{"compound": "TaZr4N4", "space_group": "I4/m", "method": "SCAN", "electronic DOS in a window of about ±0.2 eV centered on the Fermi energy [states/eV per atom]": 0.289}
{"compound": "Nb2HfSi2C5", "space_group": "P3m1", "method": "r²SCAN", "mass per unit volume [g/cm³]": 6.149, "average nearest-neighbor distance ⟨dNN⟩ [angstrom]": 1.977, "lattice parameter along the a axis [angstrom]": 3.295, "c-axis lattice parameter [angstrom]": 13.80, "mean bond length between the Hf site and its 4 nearest neighbours [angstrom]": 2.111}
{"compound": "BiNiAu5", "space_group": "P4/mmm", "method": "vdW-DF3-opt1", "volume [A^3/atom]": 19}
{"compound": "21R-silicon carbide", "system": "at a pressure of 2 GPa", "method": "GGA-PBEsol", "volume [A^3/atom]": 10, "experimental value": "SiC (P3m1) at ambient pressure: volume = 10.35 Å³/atom (diffraction)"}
{"compound": "AuNi3C", "space_group": "Pm-3m", "system": "at the lattice parameters of Ni3AuO", "method": "HSE", "magnetization M [μB/atom]": 0.2}
{"compound": "SrO2", "space_group": "C2/c", "system": "+2.25% shear strain between [010] and [001]", "method": "PET-OMat-S (machine-learned potential)", "energy relative to the unstrained structure [meV/atom]": 0.781, "shear component of the stress tensor [GPa]": 0.728}
{"compound": "ordered GaTe0.5Se0.5", "space_group": "P63mc", "method": "SOGGA11-X", "calculated smallest direct gap [eV]": 2.836, "experimental value": "GaTe0.5Se0.5 (alloy, monoclinic, C2/m): band gap = 1.8 eV (nanostructure, photoluminescence)"}
{"compound": "Sc2MnZrO6", "space_group": "R3", "method": "rigid-ion Morse (force field)", "remark": "without LO-TO splitting", "highest Γ-point phonon frequency [1/cm]": 775}
{"compound": "ZrYNO2", "space_group": "I212121", "method": "HSE", "longest N–neighbour distance in the first coordination sphere [angstrom]": 2.325}
{"compound": "C5H5Cl3Ti", "space_group": "P21/m", "system": "at 0.5 GPa", "method": "r2SCAN+D3(BJ)", "hole effective mass (harmonic mean over directions) [m0]": 3.545}
{"compound": "ZrCdN2", "space_group": "P3m1", "method": "r²SCAN", "enthalpy of formation [eV per atom]": -0.9}
{"compound": "BiZnPd5", "space_group": "P4/mmm", "system": "biaxially strained by +1% in the (001) plane", "method": "DFT-LDA", "calculated energy band gap [eV]": 0.0}
{"compound": "manganese tetraboride (MnB4)", "space_group": "Immm", "system": "(001) biaxial strain, ε∥ = +1.5%, ε⊥ = 0", "method": "PBEsol+DMFT", "largest screened d-shell local moment in the paramagnetic phase [Bohr magnetons]": 0.467, "highest instantaneous on-site magnetic moment of the d electrons [Bohr magnetons]": 1.807, "quasiparticle mass enhancement factor m*/mb": 1.981}
{"compound": "Al6GaNAs6", "space_group": "Cm", "system": "uniaxial strain ∥ [100]: -1.2%", "method": "GGA-PBEsol", "hole effective mass (harmonic mean over directions) [m0]": 0.369, "energy relative to the unstrained structure [meV/atom]": 0.630, "longitudinal stress in uniaxial tension (+) or compression (−) [GPa]": -0.800}
{"compound": "BiSbSe2Te", "space_group": "P3m1", "method": "vdW-DF3-opt2", "volume [A^3/atom]": 30}
{"compound": "Ag4Ge2S4TeSe", "space_group": "Cm", "system": "biaxially strained by -2% in the (001) plane", "method": "r²SCAN", "hole effective mass (harmonic mean over directions) [m0]": 0.771, "energy relative to the unstrained structure [meV/atom]": 4.540, "average in-plane stress (tensile positive) [GPa]": -1.443}
{"compound": "AuAgNi6", "space_group": "P4/mmm", "system": "spin-paired calculation", "method": "WC", "electronic DOS in a window of about ±0.2 eV centered on the Fermi energy [states/eV per atom]": 2.424}
{"compound": "YLi3Sb2", "space_group": "P-3m1", "method": "PET-OMat-S (machine-learned potential)", "volume [A^3/atom]": 21}
{"compound": "VS", "space_group": "Pnma", "system": "+1.6% uniaxial strain along [100], other dimensions held", "method": "GGA-PBEsol", "electronic DOS in a window of about ±0.2 eV centered on the Fermi energy [states/eV per atom]": 0.923, "energy relative to the unstrained structure [meV/atom]": 2.449, "longitudinal stress in uniaxial tension (+) or compression (−) [GPa]": 3.918}
{"compound": "VW3S7Te", "space_group": "P3m1", "system": "spin-paired calculation", "method": "r2SCAN+D3(BJ)", "calculated energy band gap [eV]": 0.0}
{"compound": "Ag2Mn2AsS6", "space_group": "C2/m", "system": "AFM, alternating (001) planes", "method": "GGA-PBEsol", "magnetization M [μB/atom]": 0.0}
{"compound": "C24H15F6O8PTe8", "space_group": "P-1", "method": "ωB97X", "remark": "doubtful", "calculated smallest direct gap [eV]": 3.449}
{"compound": "Al6MnLa", "space_group": "P4/mmm", "system": "AFM, alternating (100) planes", "method": "GGA-PBEsol", "electronic DOS in a window of about ±0.4 eV centered on the Fermi energy [states/eV per atom]": 0.572, "max. atomic spin moment ms [Bohr magnetons]": 2.131, "energy referenced to the solution from a ferromagnetic initial guess [meV per Mn atom]": 61.58}
{"compound": "manganese disulfide (MnS2)", "space_group": "P-3m1", "method": "rev-vdW-DF2", "lattice parameter along the a axis [angstrom]": 3.318, "c-axis lattice parameter [angstrom]": 5.334, "mass per unit volume [g/cm³]": 3.887, "average nearest-neighbor distance ⟨dNN⟩ [angstrom]": 2.323, "minimum distance from S to its nearest neighbors [angstrom]": 2.323, "longest S–neighbour distance in the first coordination sphere [angstrom]": 2.323, "experimental value": "MnS2 (Pa-3): density = 3.463 g/cm³ (specific gravity relative to water)"}